First-principles data

| Compound | Space group | System | observed | Method | Remark | Result |
|---|---|---|---|---|---|---|
| orthorhombic GaInLu₂N₅Sc | No. 44 | - | - | DFT-PBEsol | doubtful: the cell and its end members may not have kept one structure | energy of mixing from Sc3InGaN5 and Lu3InGaN5 in the Imm2 structure 7.202 meV/atom |
| KCu3O2 | P2 | - | - | MACE-MPA-0 (machine-learned potential) | - | volume 16.5 Å³/atom |
| Ge4Si | C2/m | - | - | DFT (r2SCAN) | - | formation energy 0.01 eV/atom |
| tetragonal MoSi | No. 129 | same cell size and shape as MoAl | - | DFT (r2SCAN) | - | mean distance to the nearest neighbour 2.617 Å; mean distance from the Si site to its 14 nearest neighbours 2.872 Å |
| MoP | P-6m2 | +4.5% shear strain between [0001] and [11-20] | unstrained MoP (P-6m2): highest zone-centre phonon 409 cm⁻¹ (single crystal, Raman at room temperature) | PET-MAD-S 1.6 (machine-learned potential) | without LO-TO splitting | highest zone-center phonon frequency 400 cm-1 |
| orthorhombic ordered W₀.₂₅Mo₀.₇₅Te₂ | No. 44 | biaxial ε_∥ = +3%, (010) plane | - | rVV10 | - | volume 27.7 Å³/atom |
| CaRh2TlSn | I4mm | at 5 GPa | - | SevenNet-0 (machine-learned potential) | doubtful: it relaxed to a cell whose proportions differ from the given one's by over 8%; without LO-TO splitting | highest zone-center phonon frequency 230 cm-1 |
| monoclinic ordered TaSi₀.₇₅Ge₀.₂₅ | No. 12 | - | - | DFT-PBEsol | - | formation energy -0.27 eV/atom |
| tetragonal ordered Sn₀.₅Ge₀.₅Te₂ | No. 112 | - | - | HISS | doubtful: it relaxed to a cell whose proportions differ from the given one's by over 8% | hole mass (harmonic mean over directions) 0.315 m_e |
| tetragonal aluminum arsenate | No. 82 | - | - | MS-PBEl | - | calculated smallest direct gap 4.849 eV |
| orthorhombic CdSb₂Sr₂ | No. 36 | - | - | hybrid DFT (HSE06) | - | lowest optical phonon at the zone centre (negative if imaginary) 52.25 cm⁻¹ |
| cubic Gd₃OSc | No. 221 | - | - | MACE-MPA-0 (machine-learned potential) | not the ground state; without LO-TO splitting | highest zone-center phonon frequency 315 cm-1 |
| tetragonal ordered In₀.₅Ga₀.₅Sb | No. 115 | shear strain of +3.6% between the [110] and [001] directions | - | PET-MAD-S 1.6 (machine-learned potential) | - | lowest optical phonon at the zone centre (negative if imaginary) 38.81 cm⁻¹ |
| CoNi5 | P4/mmm | +0.8% uniaxial strain along [110] | - | DFT (r2SCAN) | - | lowest optical phonon at the zone centre (negative if imaginary) 112.2 cm⁻¹ |
| orthorhombic ordered In₀.₂₅Ga₀.₇₅Sb | No. 38 | - | In0.25Ga0.75Sb (alloy, F-43m): band gap 0.5 eV (polycrystal, 300 K, electrical and optical) | hybrid DFT (HSE06) | - | calculated smallest direct gap 0.365 eV |
| trigonal Cs₄PbSb₄Sn₃ | No. 156 | biaxial ε_∥ = -1.6%, (101̄0) plane | - | SevenNet-0 (machine-learned potential) | - | lowest optical phonon at the zone centre (negative if imaginary) -37.04 cm⁻¹ |